Computed values

crystal	space group	case	method	remark	result	observed
FePt3Ni8	P2/m	+3% biaxial strain parallel to (100)	PBEsol	-	DOS near EF (about ±0.4 eV) 1.366 states/eV per atom; electron spin polarization in an energy window around EF -47.50 %; max. atomic spin moment ms 2.918 μ_B; total energy per atom referenced to zero strain 21.40 meV atom⁻¹; half-trace of the in-plane stress tensor (compression negative) 9.356 GPa	-
Co2Ag2Ir3	Cm	+0.8% biaxial strain parallel to (001)	PBEsol	-	DOS near EF (about ±0.2 eV) 1.150 states/eV per atom; electron spin polarization in an energy window around EF -14.82 %; max. atomic spin moment ms 1.703 μ_B; total energy per atom referenced to zero strain 1.442 meV atom⁻¹; half-trace of the in-plane stress tensor (compression negative) 1.973 GPa	-
ZrMn2Pd9	P4/mmm	+2.4% strain along [100], no Poisson relaxation	OFR2	-	magnetization M 0.72 Bohr magnetons per atom	-
orthorhombic Bi2Se3	-	-1.5% biaxial strain parallel to (001)	HSE06	-	calculated min. direct gap 1.566 eV	unstrained Bi2Se3 (quintuple-layer structure, R-3m): band gap 0.3 eV (ARPES)
NiCo2Ga3	P4/mmm	-	SevenNet-0 (machine-learned potential)	doubtful: it relaxed to a cell whose proportions differ from the given one's by over 8%	bulk modulus B0 170 GPa	-
Cs2KSnOF5	I4mm	ε_[110] = -2.4%, uniaxial	PBEsol	-	calculated Eg 2.99 eV	-
MgGa2SnN4	Pmm2	-	PET-OMAD-S (machine-learned potential)	-	E_f -0.46 eV per atom	-
SnMgSe2	Pmmn	-	DSH	-	calculated Eg 1.30 eV	-
TaW5Ti	Fmm2	-	r2SCAN	-	DOS near EF (about ±0.2 eV) 0.592 states/eV per atom	-
Cs2BaZn2Te4	C2/m	-	HSE06	-	calculated Eg 2.14 eV	-
La5InSe4	I4/m	-1% uniaxial strain along [110]	r2SCAN	-	c-axis length 6.198 Å; mass density 6.265 g/cc; mean nearest-neighbour (NN) spacing 3.069 Å; shortest La–neighbor distance in the first coordination shell 3.056 Å; d_max from La to its first coordination shell 3.164 Å; ⟨ε⊥⟩ 0.281 %	-
V3PtB4	Pmmm	+1.5% biaxial strain parallel to (001)	r2SCAN	-	unit-cell parameter a 3.020 Å; b-axis length 3.155 Å; c-axis length 8.038 Å; mass density 8.480 g/cc; mean nearest-neighbour (NN) spacing 1.995 Å; shortest Pt–neighbor distance in the first coordination shell 2.247 Å	-
Cd5SSeTe3	Cm	-	PET-OMat-S (machine-learned potential)	-	E_f -0.51 eV per atom	-
Al2Ga2N2PAs	Amm2	Amm2-type order, 50% pairs of dissimilar atoms	r2SCAN	-	cell volume per atom 15.6 Å^3/atom	-
C34H20F4O2	P-1	at 6 GPa	PBEsol+D3(BJ)	doubtful	hole effective mass mh* harmonically averaged over directions 1.504 m₀	-
Pt5NiAs	P4/mmm	-	optB88-vdW	doubtful: it includes the strain energy of another functional's geometry	E_f -0.07 eV per atom	-
Sr2SnO4	P21/c	-	PBEsol	-	electron effective mass m* 0.38 m₀	-
Cu2CdTiSeS3	P1	-	r2SCAN	-	electron effective mass m* 0.78 m₀	-
Ba2CoOsO6	P4/mmm	P4/mmm order with 33% unlike pairs	PET-OMat-S (machine-learned potential)	-	E − E(Fm-3m ordering) 91.77 meV atom⁻¹	-
GeSnS2Se2	Cm	-	r2SCAN-L	doubtful: it includes the strain energy of another functional's geometry	E_f -0.29 eV per atom	-
NiCu6Zn	P4/mmm	-	HSE06	-	calculated Eg 0.00 eV	-
SrPbSn2O6	P4/nbm	-	HSE06	-	E_f -1.86 eV per atom	-
Ta5Ga6	Cmmm	at a pressure of 20 GPa	PET-OMat-S (machine-learned potential)	-	cell volume per atom 14.9 Å^3/atom	-
C5FeO5	C2/c	+2% biaxial strain parallel to (001)	LDA	-	electron effective mass m* 5.05 m₀	-
Ga2Te5	I4/m	[001], [100] shear strain component = +1.12%	HSE06	doubtful	hole effective mass mh* harmonically averaged over directions 0.457 m₀	-
C8H7BrS2	P-1	-	HSE06+D3	-	calculated Eg 2.24 eV	-
FeSi5	I4/mcm	lattice parameters set to FeGa5 values	HSE06	-	calculated Eg 0.00 eV	-
TiTaCo3Ir	R3m	-	HSE06	-	calculated Eg 0.00 eV	-
Zn2CrO4	C2/c	-	r2SCAN	-	E_f -1.69 eV per atom	-
CsVCl6	R-3m	-	LDA+SOC	-	hole effective mass mh* harmonically averaged over directions 1.907 m₀	-
CoNi2In	P4/mmm	-	r2SCAN	-	magnetization M 0.68 Bohr magnetons per atom	-
α-KrF2	-	at a pressure of 2 GPa	GLLB-SC	-	calculated min. direct gap 5.702 eV	-